DFT results

Calculations on tetragonal ZnPbP8 (No. 129) with DFT-HSE06 yield a calculated band gap E_g of 0.58 eV.

With r2SCAN+rVV10, we obtain for HgZn2Be7Te10 (C2) a calculated band gap E_g of 1.88 eV.

Calculations on cubic ordered Ga0.25Al0.75Sb (No. 215) with DD-RSH-CAM with spin-orbit coupling yield a calculated band gap E_g of 1.01 eV.

Calculations on CaHgSe2 (R-3m) with DFT-HSE06 yield a calculated band gap E_g of 1.34 eV.

With GW (G0W0@r2SCAN), we obtain for CoSc(BO3)2 (R-3) a calculated band gap E_g of 3.42 eV.

With r2SCANh, we obtain for monoclinic In2TiMoO8 (No. 3) a calculated band gap E_g of 3.40 eV.

With DD-RSH-CAM with spin-orbit coupling, we obtain for AgPbZrNbO6 (R3) a calculated band gap E_g of 4.52 eV.

As measured, LaCo2B2 (I4/mmm) has a band gap of 0 eV (metallic, no gap). With revTPSS, we obtain for LaCo2B2 (I4/mmm) a calculated band gap E_g of 0.00 eV.

Experiment gives Al0.5Ga1.5O3 (alloy, monoclinic beta, C2/m) a band gap of 5.15 eV (film, XPS energy loss onset). Calculations on Ga3AlO6 (Cm) with DFT-r2SCAN yield a calculated band gap E_g of 3.40 eV.

Calculations on orthorhombic Be2GeB2O7 (No. 44) with DFT-HSE06 yield a calculated band gap E_g of 4.47 eV.

In the lab, Ta2Ge (phase not stated) shows a band gap of 0 eV (a metal, no gap). With DFT-r2SCAN, we obtain for orthorhombic Ta2Ge (No. 62) a calculated band gap E_g of 0.00 eV.

Experiment gives BN (R3m) an optical gap of 5.95 eV (3-layer polytype, 8 K, micro-photoluminescence). With DD-r2SCANH, we obtain for r-BN (R3m) a calculated band gap E_g of 6.77 eV.

Calculations on tetragonal Mg2ZnN2 (No. 139) with evGW0 yield a calculated band gap E_g of 3.36 eV.

In experiments on SnTe (rock salt), the band gap is 0.18 eV (300 K, direct). With DFT-HSE06, we obtain for SnTe (P213) a calculated band gap E_g of 1.31 eV.

With DFT-HSE06, we obtain for rhombohedral K4RuF6 (No. 167) a calculated band gap E_g of 3.97 eV.

With G0W0 with spin-orbit coupling, we obtain for monoclinic HfSi2O6 (No. 15) a calculated band gap E_g of 8.96 eV.

With DFT-r2SCAN, we obtain for hexagonal Na3PtIn (No. 187) a calculated band gap E_g of 0.00 eV.

Calculations on hexagonal YAlO3 (No. 185) with DFT-HSE06 yield a calculated band gap E_g of 5.69 eV.

Measurements on CdAl2S4 (I-4) find a band gap of 3.82 eV (single crystal, 295 K, transmittance and reflectance). With DFT-HSE06, we obtain for defect chalcopyrite CdAl2S4 (I-4) a calculated band gap E_g of 4.02 eV.

Calculations on hexagonal KGaAl2SnP4 (No. 186) with r2SCAN+rVV10 yield a calculated band gap E_g of 1.17 eV.

Calculations on Ba3Be4Si4B4O21 (Pc) with G0W0 with spin-orbit coupling yield a calculated band gap E_g of 9.27 eV.

With DFT-HSE06, we obtain for SrY2Te4 (P2/m) a calculated band gap E_g of 1.33 eV.

Calculations on tetragonal Li2AuAlAs2 (No. 122) with DFT-HSE06 yield a calculated band gap E_g of 0.88 eV.

Calculations on hexagonal YScTi (No. 194) with DFT-r2SCAN yield a calculated band gap E_g of 0.00 eV.